First-principles data

Cu3Ba2S5 (Cmmm) by N12 → volume 23 Å³ per atom
cubic perovskite MoBaO3 (Pm-3m), uniaxial strain ε = -3% along [111] by DFT-r2SCAN → density of states within about 0.2 eV of the Fermi level 0.376 states/eV per atom, energy relative to the unstrained cell 9.290 meV/atom, uniaxial stress, positive in tension -7.594 GPa
MgNaRbSe2 (I-4m2), in the RbNaCdSe2 lattice by TPSS → theoretical band gap 2.2 eV
rhombohedral AlLaO3 by MACE-MPA-0 (machine-learned potential) → volume 11 Å³ per atom [observed: volume 10.85 Å³/atom (diffraction)]
ordered Ba0.5Sr0.5Al2 (Imm2) by TM (remark: doubtful: it includes the strain energy of another functional's geometry) → energy of formation -0.2 eV per atom
Mg3ZrCu4 (Im-3m) by DFT-r2SCAN → energy of formation 0.0 eV per atom
BiSrRaAsO6 (R3) by DFT-PBEsol → lowest optical phonon at the zone centre (negative if imaginary) 48.17 cm⁻¹
SnPt2Ca2 (Immm) by PET-MAD-S 1.6 (machine-learned potential) → lowest optical phonon at the zone centre (negative if imaginary) 62.98 cm⁻¹
AlK2H5 (P4/mmm) by DFT-PBEsol → elastic Debye temperature 430.1 K
Tl2HSBr (P21/m), +2% uniaxial strain along [100] by DFT-r2SCAN (remark: without LO-TO splitting) → top optical phonon 2623 cm⁻¹
NaScBa2O4 (P4/mmm) by DFT-PBEsol → bulk modulus 71 GPa
Ti2NbZrSi4 (Pm) by DFT-PBEsol → bulk modulus 164 GPa
Sn2Ge3S2Se3 (R3m), uniaxial strain ε = -0.75% along [0001] by HSEsol → theoretical band gap 0.3 eV
Ga3Cu2InO6 (C2/m) by DFT-HSE06 → volume 12 Å³ per atom
AlInCaCl4F2 (C2) by DFT-HSE06 (remark: doubtful) → mean electron mass 0.67 electron masses
LiNb3O8 (Cm), at 8 GPa by DFT-r2SCAN → lattice constant a 12.69 Å, lattice constant b 3.793 Å, lattice constant c 6.579 Å, density 4.561 g/cm³, mean distance to the nearest neighbour 1.856 Å, shortest distance from Li to its first shell of neighbours 1.810 Å